DFT results

A neutral As monovacancy (next to 2 Ga and 2 In) in GaIn3PAs3 in Amm2, No. 38 (32-atom cell, from the pure elements) was studied in SevenNet-l3i5 (machine-learned potential), where its energy of formation equals 2.58 eV. the Pb2SSe(110) surface in P4/mmm, No. 123 (6.0 Å film) was studied in DFT-r2SCAN, where its calculated min. direct gap equals 1.901 eV. Experiment gives bulk PbS0.5Se0.5 (alloy, Fm-3m) a band gap of 0.33 eV (300 K). Eu4ClF7 in P-43m, No. 215 was studied in DFT-PBEsol, where its formation energy from the elements equals -3.55 eV per atom. Within PET-MAD-S 1.6 (machine-learned potential), a (010) slab of titanium sulfide TiS2 in Pca2_1, No. 29 (11.8 Å film) is found to have a γ_surf of 0.26 J/m2. Pd3Ni5 intermetallic in Pm, No. 6 was studied in PET-OMat-S (machine-learned potential), where its compression modulus equals 182 GPa. Within DFT-PBEsol, the InTaS2Se2(001) surface in P2_1/c, No. 14 (9.5 Å film) is found to have an ionisation energy of 4.75 eV. Within DFT-PBE, a Cd substitutional on Al (site 1 of 2) in indium gallium aluminum oxide InGaAl2O6 in R3, No. 146 (1 in 8) is found to have a cell spin magnetic moment of 1 μ_B and a maximum local spin moment of 0.123 μ_B. Within rev-vdW-DF2, a sheet of SnBiSbTe4 in R3m (2 layers) is found to have a cleavage energy E_cl of 0.34 J/m2. L21 LuAu2In was studied in WC, where its density of states N(E) averaged over approximately E_F ± 0.4 eV equals 0.374 states/eV per atom. A neutral Se monovacancy in a sheet of GeSe (36-atom cell) was studied in DFT-PBEsol, where its E_vac − E_CBM equals 3.87 eV. Within DFT-PBEsol, an atomically thin sheet of HfSn3Se2S6 (remark: doubtful: the cell and its end members may not have kept one structure) is found to have a mixing enthalpy ΔH_mix with respect to HfSn3Se8 and HfSn3S8 in the same 2D structure of 7.242 meV per atom. Within SCAN, a Sn substitutional on Sb in pyrochlore AgSbO3 (1 in 8) (remark: doubtful: it includes the strain energy of another functional's geometry) is found to have a substitutional energy of 0.79 eV. 6H-ZnS in P6_3mc, No. 186 was studied in DFT-r2SCAN, where its calculated min. direct gap equals 2.743 eV. When it is measured, the band gap is 3.84 eV (6H). A neutral Mg monovacancy (site 1 of 3) in magnesium manganese zinc oxide Mg3MnZn2O6 in P3m1, No. 156 (36-atom cell, from the pure elements) was studied in DFT-PBEsol (remark: not the ground state), where its energy of formation equals 5.51 eV. A neutral Sb monovacancy (site 1 of 5) in gallium aluminum antimonide Ga2Al3Sb5 in R3m, No. 160 (30-atom cell) was studied in PBE+D3(BJ) (remark: doubtful), where its cell spin magnetic moment equals 0.328 μ_B and its maximum local spin moment equals 0.069 μ_B. Within DFT-r2SCAN, a F substitutional on O (4-fold site) in strontium ruthenium hafnium oxide Sr2RuHfO6 in I4/m, No. 87 (16.7% F) is found to have a cell spin magnetic moment of 0.995 μ_B and a maximum local spin moment of 0.785 μ_B. Within optB88-vdW, the face-centered cubic Au(001) surface (6.1 Å film) is found to have a density of states N(E) averaged over approximately E_F ± 0.2 eV of 0.306 states/eV per atom. Sb substituting for Ge in Na2GeO3 in Cmc21 (1 in 6) was studied in DFT (LDA), where its calculated largest gap near E_F equals 1.732 eV and its calculated E_LUMO − E_HOMO equals 0.000 eV. Within DFT-PBE, neutral antisite Cs on the Au sublattice in cesium gold selenide CsAuSe in Cmcm, No. 63 (24-atom cell) is found to have an average outward breathing displacement of the defect's nearest neighbours of 0.425 Å and a max. displacement of host atoms of 0.738 Å. MnP-type NiGe was studied in DFT-r2SCAN, where its cell volume per atom equals 13.3 Å³ per atom. In the lab, it shows a volume of 13.40 Å³/atom (diffraction). the SnSeS(110) surface in Imma, No. 74 (13.5 Å film) was studied in DFT (LDA) (remark: doubtful: it includes the strain energy of another functional's geometry), where its γ_surf equals 0.43 J/m2. A C substitutional on N (site 2 of 2) in a sheet of ScNbN2Br2 (25% C) was studied in DFT-PBEsol (remark: doubtful: the moment doesn't fit the electron count, so bands are partly filled on this k-mesh), where its cell spin magnetic moment equals 0.520 μ_B and its maximum local spin moment equals 0.152 μ_B. Within PET-OMat-S (machine-learned potential), the cobalt copper germanide CoCuGe2 in Pmn2_1, No. 31 is found to have a wavenumber of the lowest-lying optical phonon at the Brillouin zone centre (negative if imaginary) of 89.24 cm-1. Within PBEsol+D3, a neutral Si monovacancy in SnSi2O6 in C2/c, No. 15 (36-atom cell, from the pure elements) (remark: doubtful: it includes the strain energy of another functional's geometry) is found to have an energy of formation of 14.79 eV.